crystal; space group; case; method; remark; result; experiment
tetragonal CuGa4Y5; P4/mmm, tetragonal; (101)-oriented surface, 3.4 Å film; HISS; -; computed VBM–CBM gap 0.00 eV; -
trigonal H6Li2O6Pt; P-3, trigonal; two-dimensional (2D) nanosheet, 2 layers; MACE-MPA-0+D3(BJ) (machine-learned potential); -; energy of cleavage 0.86 J/m^2; -
trigonal Ba3O9PbZr2; P-3m1, trigonal; Ta replacing Zr, 1 in 6; r2SCAN meta-GGA; doubtful: the moment doesn't fit the electron count, so bands are partly filled on this k-mesh; "net μ_spin per cell 0.852 Bohr magnetons; maximum atom-resolved spin moment 0.063 Bohr magnetons"; -
orthorhombic Ir5MgSc6; Immm, orthorhombic; (001)-oriented surface, 6.9 Å film; r2SCAN meta-GGA; -; N(E) within ~0.2 eV of E_F 0.761 states/eV per atom; -
LiLa2RuO6; C2/m; Re substituting for Ru, 1 in 4; DFT (PBEsol); not the ground state; computed ε(lowest unoccupied) − ε(highest occupied) 0.000 eV; -
trigonal CaCu2S2; P-3m1, trigonal; As replacing S, 1 in 18; r2SCAN meta-GGA; -; "computed max. energy gap near E_F 1.494 eV; computed ε(lowest unoccupied) − ε(highest occupied) 0.000 eV"; -
tetragonal Fe2Pb3Rh8SnZn2; I4/mmm, tetragonal; -; HSE06 hybrid DFT; doubtful: it includes the strain energy of another functional's geometry; formation enthalpy -0.40 eV per atom; -
cubic PdSe2; -; Mo replacing Pd, 1 in 8; DFT (PBEsol); -; substitution energy E_sub -0.26 eV; -
tetragonal RuVW; P4/nmm, tetragonal; -; HSE06 hybrid DFT; -; computed VBM–CBM gap 0.00 eV; -
rhombohedral Fe8GaSc3; R3m, rhombohedral; Pt replacing Fe (site 2 of 4), 12.5% Pt; WC; -; "N(E) within ~0.4 eV of E_F 0.860 states/eV per atom; spin polarization near the Fermi level -17.94 %; net μ_spin per cell 11.19 Bohr magnetons; maximum atom-resolved spin moment 1.806 Bohr magnetons"; -
IrRh2Co4; C2/m; (100) surface, 12.7 Å film; MACE-MPA-0 (machine-learned potential); -; surface energy σ 2.27 J/m^2; -
tetragonal La2MoO6; I41/acd, tetragonal; -; B3PW91; -; "computed max. energy gap near E_F 4.331 eV; computed ε(lowest unoccupied) − ε(highest occupied) 4.331 eV"; optical gap = 3.65 eV (at an unstated temperature, by reflection spectroscopy, on a powder)